r²SCAN gives monoclinic TcAg8Ge7Si8P24 [Cm] a compression modulus of 88 GPa.
r²SCAN gives orthorhombic ScVO4 [Cmcm] a compression modulus of 91 GPa. Experimentally, ScVO4 (zircon, I41/amd) has a bulk modulus of 178 GPa (300 K, high-pressure powder XRD).
r²SCAN gives monoclinic ScTi5N6 [C2/m] a compression modulus of 281 GPa.
r²SCAN+U gives orthorhombic Sr8PbCu7F32 [Immm] a compression modulus of 69 GPa.
r²SCAN predicts that cubic ZrRh2Cd [Fm-3m] has a compression modulus of 178 GPa.
r²SCAN+rVV10 gives monoclinic Cu2GaSe3 [Cc] a compression modulus of 75 GPa.
r²SCAN gives orthorhombic Mg15Hf48BiN16 [Fmm2] a compression modulus of 124 GPa.
PBEsol gives Y7RhZr8N16 [P-1] a compression modulus of 218 GPa.
r²SCAN+U gives Sr3V5O12 [Ia-3d] a compression modulus of 129 GPa.
r²SCAN gives hexagonal Mg14AlSb [P-6m2] a compression modulus of 43 GPa.
r²SCAN gives rhombohedral Ni3Rh2 [R-3m] a compression modulus of 232 GPa.
r²SCAN predicts that monoclinic La4Mg3O9 [Cc] has a compression modulus of 105 GPa.
r²SCAN+rVV10 gives α″-Cd3As2 [P42/nmc] a compression modulus of 56 GPa. In the lab, Cd3As2 (tetragonal phase I, I41/acd) shows a bulk modulus of 54 GPa (300 K, high-pressure powder XRD).
r²SCAN+U predicts that orthorhombic Sr7Cu8VO16 [Imm2] has a compression modulus of 114 GPa.
r²SCAN predicts that triclinic In3AsSe6 [P-1] has a compression modulus of 20 GPa.
r²SCAN gives Pb3Zr2TiO9 [P3m1] a compression modulus of 129 GPa.
r²SCAN gives WTe7S8O32 [P1] a compression modulus of 24 GPa.
r²SCAN gives trigonal TiCu3Al2 [P-3m1] a compression modulus of 137 GPa.
r²SCAN gives tetragonal Mg3Ag4Sn [P4/mmm] a compression modulus of 73 GPa.
r²SCAN gives WMoNiP3 [C2/m] a compression modulus of 208 GPa.
r²SCAN gives rhombohedral CaSnF6 [R-3] a compression modulus of 7 GPa.
r²SCAN predicts that Zr3RuSi3 [Pnma] has a compression modulus of 167 GPa.
r²SCAN gives cubic Co16CuSi15 [Fm-3m] a compression modulus of 238 GPa.
r²SCAN predicts that orthorhombic TiCoP [Pnma] has a compression modulus of 226 GPa.